Calculated properties

crystal & symmetry & system & functional & result & experimental value \\
\hline
NbP & #109 & - & PET-OMAD-S (machine-learned potential) & G$_H$ 92.13 GPa; modulus of elasticity (Hill average) 235.4 GPa; C$_{11}$ 288.3 GPa; C$_{12}$ 153.4 GPa; C$_{13}$ 121.0 GPa; C$_{33}$ 237.2 GPa & C11 350 GPa (tetragonal non-centrosymmetric, single crystal, 77 K, ultrasound pulse-echo), C33 280 GPa (tetragonal, 1.8 K, ultrasound pulse-echo with density) \\
LuIn$_2$GaO$_6$ & #187 & - & DFT-PBE & G$_H$ 52.85 GPa; modulus of elasticity (Hill average) 141.7 GPa; C$_{11}$ 224.5 GPa; C$_{12}$ 147.9 GPa; C$_{13}$ 93.53 GPa; C$_{33}$ 223.1 GPa & - \\
LiVSe2 & R-3m & - & PET-OMat-S (machine-learned potential) & G$_H$ 16.75 GPa; modulus of elasticity (Hill average) 45.15 GPa; C$_{11}$ 74.27 GPa; C$_{12}$ 56.46 GPa; C$_{13}$ 28.92 GPa; C$_{33}$ 72.67 GPa & - \\
InN & #194 & - & GFN1-xTB (tight binding) & G$_H$ 26.21 GPa; modulus of elasticity (Hill average) 72.53 GPa; E − E$_{WZ}$ 362.6 meV per atom; Poisson's ratio (Voigt–Reuss–Hill average) 0.384 & - \\
ordered Ti$_{0.5}$Zr$_{0.5}$O$_2$ & #65 & at 5 GPa & rigid-ion Morse (force field) & G$_H$ 128.6 GPa; modulus of elasticity (Hill average) 332.8 GPa & Ti0.5Zr0.5O2 (alloy, Pbcn): Young's modulus 161 GPa (impulse excitation on ceramics of several porosities) \\
RuGe & #221 & - & DFT-PBEsol & G$_H$ 83.53 GPa; modulus of elasticity (Hill average) 224.2 GPa; C$_{11}$ 434.2 GPa; C$_{12}$ 137.5 GPa; C$_{44}$ 55.73 GPa; Poisson's ratio (Voigt–Reuss–Hill average) 0.342 & - \\
ScAlO$_3$ & #146 & R3 order with 71% unlike pairs & rigid-ion Morse (force field) & G$_H$ 104.2 GPa; modulus of elasticity (Hill average) 270.8 GPa; highest Γ-point phonon frequency of the simulation cell 859.0 cm-1; total energy with respect to the R3c-ordered phase 22.82 meV per atom & ScAlO3 (perovskite, Pnma): shear modulus 140 GPa (isotropic aggregate value) \\
In$_3$Ag$_5$O$_4$ & #12 & - & SevenNet-0 (machine-learned potential) & G$_H$ 5.85 GPa; modulus of elasticity (Hill average) 16.84 GPa & - \\
Zn$_2$SnS$_3$ & #164 & - & PET-OMat-S (machine-learned potential) & G$_H$ 28.18 GPa; modulus of elasticity (Hill average) 74.34 GPa; C$_{11}$ 102.4 GPa; C$_{12}$ 50.95 GPa; C$_{13}$ 47.45 GPa; C$_{33}$ 120.4 GPa & - \\
La$_2$F$_3$Br$_3$ & #174 & - & PET-MAD-S 1.6 (machine-learned potential) & G$_H$ 18.06 GPa; modulus of elasticity (Hill average) 49.05 GPa; C$_{11}$ 82.75 GPa; C$_{12}$ 39.48 GPa; C$_{13}$ 41.96 GPa; C$_{33}$ 112.6 GPa & - \\
IrRu$_2$Co & #187 & - & MACE-MPA-0 (machine-learned potential) & G$_H$ 174.0 GPa; modulus of elasticity (Hill average) 441.9 GPa; C$_{11}$ 598.2 GPa; C$_{12}$ 213.9 GPa; C$_{13}$ 178.6 GPa; C$_{33}$ 545.9 GPa & - \\
InPd$_6$Au & #123 & - & SevenNet-0 (machine-learned potential) & G$_H$ 31.04 GPa; modulus of elasticity (Hill average) 86.89 GPa; C$_{11}$ 167.0 GPa; C$_{12}$ 130.5 GPa; C$_{13}$ 135.4 GPa; C$_{33}$ 164.8 GPa & - \\